First-principles data

DFT (PBEsol) gives rhombohedral HfGe₄SiN₈ in #160 a hole effective mass mh* harmonically averaged over directions of 0.781 m0, a Hill-averaged shear modulus GH of 119.8 GPa, an E_Hill of 307.1 GPa, an elastic modulus C11 of 424.6 GPa and an elastic modulus C12 of 155.4 GPa.
DFT (r2SCAN) gives rhombohedral Ga₇N₂P₅ in #160 (remark: doubtful: it includes the strain energy of another functional's geometry) a formation enthalpy of -0.36 eV per atom.
DFT (PBE) predicts that hexagonal CoMnSc₁₂Te₄ in #189 has a DOS near EF (about ±0.4 eV) of 1.012 states/eV per atom.
DFT (PBEsol) predicts that monoclinic ordered In₂.₅Al₀.₅N₂As in #8 has a theoretical density of 6.136 g/cc, a mean distance to the closest neighbouring atom of 2.146 angstrom, a unit-cell edge length a of 6.413 angstrom, a unit-cell parameter b of 11.23 angstrom, a cell length c of 6.443 angstrom and a conventional unit cell angle β of 109.8 °.
DFT (PBEsol) predicts that monoclinic ZrSi₂N₄ in #11 has a ⟨dNN⟩ (Zr site, 4-fold coordination) of 2.054 angstrom.
Experimentally, Mo (Im-3m) has a C44 of 110 GPa (bcc, single crystal, 298 K), a Poisson's ratio of 0.31 (polycrystal, 295 K), a longitudinal speed of sound of 6.29 km/s (293 K), a transverse speed of sound of 3350 m/s (298 K) and a Debye temperature of 375 K (calorimetric, fit at T near theta/2). DFT (PBEsol) gives Mo in Im-3m an elastic modulus C44 of 107.3 GPa, an isotropic Poisson ratio (VRH) of 0.305, a longitudinal sound speed in the polycrystalline material of 6.585 km/s, a transverse wave speed cT in a polycrystalline solid of 3.490 km/s and a Debye temperature from elastic wave velocities of 467.4 K.
DFT (PBEsol) gives tetragonal Ti₂PbBaO₆ in #107 a calculated band-gap energy of 1.91 eV.
TPSS predicts that AgAu3O2 in R-3m (+1.5% biaxial strain in the (0001) plane, other dimensions held) has an electron effective mass of 0.83 m0.